Crystal & Space group & Case & experiment & Functional & Remark & Result \\
\hline
Sn$_3$GeO$_5$ & P2$_1$ & - & - & evGW0 from r2SCAN & - & minimum direct band gap (evGW0) 3.42 eV \\
VNdO$_3$ & Pnma & - & VNdO3 (Pm-3m): volume = 11.77 Å³/atom (diffraction) & r²SCAN & - & atomic volume 11.8 Å³/atom \\
MnCaC (100) & P4$_2$/nnm & - & - & RPBE & on the second side of (100), next to Ca and Mn & RPBE energy barrier for N$_2$ dissociation from the molecularly adsorbed state 1.35 eV; DFT-RPBE transition state energy for dissociative chemisorption of N$_2$ -0.403 eV; RPBE dissociative adsorption energy of N$_2$ (adjacent fragments) -3.73 eV \\
half-Heusler CuMgSb (210) & - & - & - & r²SCAN & - & surface energy γ 0.88 J m⁻² \\
Cu$_8$As (010) & Cmcm & - & - & RPBE & on the Cu side of (010), next to Cu, at a higher saddle than the lowest, with the bond at 1.66 Å & DFT-RPBE transition state energy for dissociative chemisorption of O$_2$ -0.316 eV \\
ScGe & Cmcm & - & - & PBEsol & - & crystallographic density D$_x$ 5.26 g cm⁻³; energy relative to the most stable decomposition products -43 meV per atom; total density of states (TDOS) at E$_F$ 0.50 per eV per atom \\
Zr$_2$Y$_2$N$_3$ (101) & C2/m & - & - & PBEsol & - & surface energy γ 1.59 J m⁻² \\
GaCuHf & P6$_3$mc & - & - & r²SCAN & - & shear elastic modulus 90 GPa; Young's modulus E 221 GPa \\
Hg$_2$CdO$_6$S (001) & P$\bar{1}$ & - & - & band alignment (HSE06, as a correction to r2SCAN+rVV10) & - & energy difference E$_C$ − E(H⁺/H₂) at pH 7 (HSE06, vacuum scale) -0.10 eV; band-edge overpotential for oxygen evolution χ(O₂) at pH 7 (HSE06) 1.94 eV; HSE06 limiting driving force for water splitting at pH 7 on the most stable surface -0.10 eV \\
BiSc$_2$Te (100) & Pbcm & - & - & r2SCAN+rVV10 & - & work function 3.48 eV \\
Co2ZnB & C2/m & - & - & PBEsol & - & bulk modulus K 203 GPa \\
AgIn2AsSe2 & Cc & (010) surface, slab: large & - & the study of adsorption in HSE06 (starting from r2SCAN's structures) & - & HSE06 adsorption energy of CO -0.20 eV \\
SnSb$_2$Te$_4$ & R$\bar{3}$m & - & volume = 31.94 Å³/atom (diffraction) & r2SCAN+rVV10 & - & atomic volume 32.8 Å³/atom \\
Cr$_5$Si & P$\bar{3}$m1 & - & - & PBEsol & - & atomic volume 11.2 Å³/atom \\
LaZn3As3 & Pnma & (100) surface & - & r²SCAN & - & ionization potential 4.58 eV \\
NiTi$_4$C$_2$ & Cmcm & - & - & r²SCAN & - & crystallographic density D$_x$ 5.26 g cm⁻³; energy relative to the most stable decomposition products 39 meV per atom; atomization energy per atom 6.23 eV/atom; total density of states (TDOS) at E$_F$ 0.48 per eV per atom \\
LaOTeSe$_2$ & P4/nmm & - & - & r2SCAN+rVV10 & - & bulk modulus K 68 GPa \\
keithconnite (Pd$_{20}$Te$_7$) & - & (0001) facet & - & r2SCAN+rVV10 & - & surface energy γ 1.15 J m⁻² \\
olivine MgLiPO$_4$ & - & - & - & r²SCAN & - & bulk modulus K 97 GPa \\
SnPd$_2$Ca$_2$ & Fdd2 & - & - & r²SCAN & - & ΔE$_f$ -0.81 eV/atom \\
LaCoGe & P4/nmm & - & - & r²SCAN & - & crystallographic density D$_x$ 7.08 g cm⁻³; atomization energy per atom 4.78 eV/atom; total density of states (TDOS) at E$_F$ 0.435 per eV per atom \\
Ag$_2$BaSiS$_4$ & I222 & - & - & an optimally tuned hybrid (PBE-based, with a spin-orbit correction) & - & computed E$_g$^dir − E$_g$ (optimally tuned hybrid) 0.30 eV \\
SrGd2BeO5 & Pnma & (120) surface & - & r²SCAN & - & surface energy γ 1.08 J m⁻² \\
DyAgSi & P-62m & - & - & r²SCAN & - & crystallographic density D$_x$ 8.34 g cm⁻³; energy relative to the most stable decomposition products -43 meV per atom; total density of states (TDOS) at E$_F$ 0.13 per eV per atom \\
La$_2$GeS (105) & I4$_1$/amd & - & - & r²SCAN & - & work function 2.99 eV \\
IrAsSe & P2$_1$3 & neutral missing Se atom & - & r2SCAN+rVV10 & - & net magnetic moment of the vacancy supercell relative to the pristine supercell 0.00 μ_B \\
AgAl3Sb2Te2 & P-4m2 & elements: metals & - & r²SCAN & - & E$_{form}$ of the lowest-energy stoichiometric antisite pair 0.89 eV \\
Sc5Ge3N & P63/mcm & - & - & r²SCAN & - & ΔE$_f$ -1.21 eV/atom \\
TiSi2O6 & C2/c & (31-1) surface & - & r2SCAN+rVV10 & - & surface energy γ 1.54 J m⁻² \\
Pt3Ge4 & R-3m & interstitial O & - & r²SCAN & with the framework broken & single-atom oxygen binding energy in the host 1.06 eV \\
pyrochlore Mn$_2$Sb$_2$O$_7$ & - & - & - & r²SCAN & - & largest atomic magnetic moment 4.28 μ_B; magnetisation μ$_{0M}$ 0.00 T; lowest energy among non-FM spin configurations, referenced to FM -11 meV per magnetic atom \\
Ga$_2$Cu$_2$La & P4/nmm & - & - & r2SCAN+rVV10 & - & ΔE$_f$ -0.48 eV/atom \\